Simulation summary

| crystal | space group | case | functional | ionization energy [eV] | observed |
|---|---|---|---|---|---|
| gallium(III) nitride (GaN) | - | (10-10)-oriented surface, slab thickness = 5.6 Å | HSE06@PBE | 6.58 | GaN (P63mc): ionisation energy 7.5 eV (p-type; sum of electron affinity and band gap) |
| Ga3PAsSb (11-20) surface | P3m1 | slab thickness = 8.1 Å | HSEsol | 5.34 | - |
| SnO | Pmn21 | sheet, 2 layers | r²SCAN+D3(BJ) | 5.44 | SnO (P4/nmm): ionisation energy 4.65 eV (film, p-type, measured in air, photoelectron spectroscopy in air) |
| SnSiO4 (010) surface | Cmmm | slab thickness = 16.1 Å | r²SCAN | 7.42 | - |
| α-germanium monoselenide | Pnma | free-standing 2D crystal, number of layers: 2 | rev-vdW-DF2 | 4.73 | GeSe (orthorhombic (GeS-type, Pnma)): ionisation energy 5.47 eV (photoemission) |
| matlockite-type PbFBr (100) surface | - | slab thickness = 10.4 Å | rev-vdW-DF2 | 6.21 | - |
| AlGa2As3 | Cmc21 | (010) surface, 3.5 Å film | GGA-PBEsol | 5.43 | - |
| portlandite CaH2O2 | - | free-standing 2D crystal, number of layers: 1 | HSE06@PBE | 6.33 | - |
| monoclinic germanium phosphide | C2/m | free-standing 2D crystal, number of layers: 2 | DFT-LDA | 5.36 | - |
| 2H-silicon carbide (10-10) surface | P63mc | H-terminated 16.0 Å slab | HSE | 5.52 | - |
| monoclinic zirconium oxide (010) surface | - | slab thickness = 10.4 Å | GGA-PBEsol | 3.60 | - |
| wurtzite InP | P63mc | (10-10) surface, 7.2 Å film | GGA-PBEsol | 5.19 | InP (F-43m): ionisation energy 5.7 eV (photoemission threshold) |
| Ge3SSeTe (010) surface | Cm | slab thickness = 4.0 Å | HSE | 5.44 | - |
| zinc-blende SiGe (110) surface | F-43m | H-terminated 15.8 Å slab | r²SCAN | 4.61 | - |
| GaAs | - | (110) film, about 10 Å thick, with Sb for the outermost As | PBE+D3 | 4.48 | - |
| GaAlO3 (10-11) surface | R-3 | slab thickness = 16.3 Å | GGA-PBE | 7.03 | - |